Calculated properties

- Hf10PbSi in C2/m, monoclinic: PBEsol volume 21 Å³ per atom
- AgIr2Cu in P4/mmm, tetragonal: PBEsol+DMFT largest lasting moment of a d shell in the paramagnet 0.017 μB, largest instantaneous moment of a d shell 0.407 μB, mass enhancement of the quasiparticles 1.002
- Sr2Bi2O7 in Imma, -0.8% uniaxial strain along [001]: HSE06 theoretical smallest direct gap 1.958 eV, energy relative to the unstrained cell 0.513 meV/atom, uniaxial stress, positive in tension -1.362 GPa
- Sr2YAgSe4 in P2/m, monoclinic, at p = 4 GPa: r²SCAN+D3(BJ) mean electronic relative permittivity 6.266, long-wavelength refractive index (mean over directions) 2.503
- CaY2O4 in Cmcm, orthorhombic: r2SCAN volume 14 Å³ per atom
- Mo2PtNi in P4/mmm: PET-OMat-S (machine-learned potential) elastic constant C44 156.8 GPa, Poisson's ratio (Hill average) 0.304
- Sc3Zn2In in P4/mmm, tetragonal: LDA density of states within about 0.2 eV of the Fermi level 0.846 states/eV per atom
- BaCdGaGe2 in I-4m2, tetragonal: r²SCAN+SOC density of states within about 0.2 eV of the Fermi level 0.272 states/eV per atom
- KTaAs2 in I-42d, -0.8% biaxial strain in the (001) plane: HSE06 lowest optical phonon at the zone centre (negative if imaginary) 22.49 cm⁻¹
- Nb6PtGa in Pm-3, cubic, using the Mo6PtGa cell parameters: r²SCAN+SOC theoretical band gap 0.0 eV
- Y3TaN4 in Cmmm, orthorhombic, using the Sc3TaN4 cell parameters: r2SCAN electron-phonon coupling constant λ 0.412, electrons' mean free path at 300 K 12.57 nm
- ZrFeNiSi2 in I-4m2, tetragonal: PBEsol bulk modulus 194 GPa
- Cu2SnGeAs4 in I-4, tetragonal: r2SCAN formation energy 0.0 eV per atom
- Cs3Rb5Se4 in Pm, monoclinic: LDA mean electron effective mass 0.26 electron masses
- TiMo3Si2C6 in P3m1, +0.75% uniaxial strain along [0001]: HISS+SOC volume 12 Å³ per atom
- LiTiRhPb in F-43m, cubic: DD-r²SCANH theoretical band gap 1.4 eV
- Ti6AgAl in P-6m2: r2SCAN density 5.212 g/cm³, mean distance to the nearest neighbour 2.830 Å, lattice constant a 5.741 Å, lattice constant c 4.711 Å, mean distance from the Al site to its 12 nearest neighbours 2.860 Å
- BeZnSe2 in R3m, rhombohedral: HSE06 volume 20 Å³ per atom
- CaCdF4 in I4_1/amd, tetragonal: WC bulk modulus 99 GPa
- MgPSe in Pmn2_1, orthorhombic: LDA (remark: doubtful: it includes the strain energy of another functional's geometry) formation energy -0.4 eV per atom
- Sc2PdAl3 in R-3m, rhombohedral: r²SCAN+D3(BJ) density of states within about 0.2 eV of the Fermi level 0.653 states/eV per atom
- Sn2O3 in P21/c: r2SCAN density 6.762 g/cm³, mean distance to the nearest neighbour 2.079 Å, lattice constant a 7.401 Å, lattice constant b 5.403 Å, lattice constant c 7.685 Å, β of the conventional cell 114.2 °
- B2 RhMn: r2SCAN density 9.494 g/cm³, mean distance to the nearest neighbour 2.617 Å, lattice constant a 3.022 Å, mean distance from the Mn site to its 8 nearest neighbours 2.617 Å [expt.: a = 3.051 Å (CsCl type (B2), X-ray diffraction)]
- LaScIn2O6 in R-3, rhombohedral, under uniaxial strain of +0.8% in the [11-20] direction: r2SCAN volume 15 Å³ per atom
- zinc blende magnesium selenide in F-43m, cubic, (001) in-plane biaxial strain of +1.5%: r²SCAN+D3(BJ) (remark: without LO-TO splitting) highest zone-center phonon frequency 278 cm⁻¹
- EuCo2Ge2 in I4/mmm: r2SCAN lowest optical phonon at the zone centre (negative if imaginary) 121.3 cm⁻¹
- cubic indium mononitride, at p = 2.5 GPa: vdW-DF3-opt2 volume 16 Å³ per atom [expt.: InN (P63mc) at ambient pressure: volume 15.39 Å³/atom (diffraction)]
- Hf3ZrMo6Cr2 in R3m: revTPSS density of states within about 0.4 eV of the Fermi level 0.650 states/eV per atom
- Hf2NbAlC4 in Pmmm: optPBE-vdW volume 12 Å³ per atom
- Ni2AgAu in P2/m, monoclinic: SevenNet-0 (machine-learned potential) bulk modulus 153 GPa
- lithium metastannate (Li2SnO3) in Cmc2_1, orthorhombic: PBEsol bulk modulus 61 GPa
- LuAlTa2O8 in Imm2, orthorhombic: HSE06 volume 12 Å³ per atom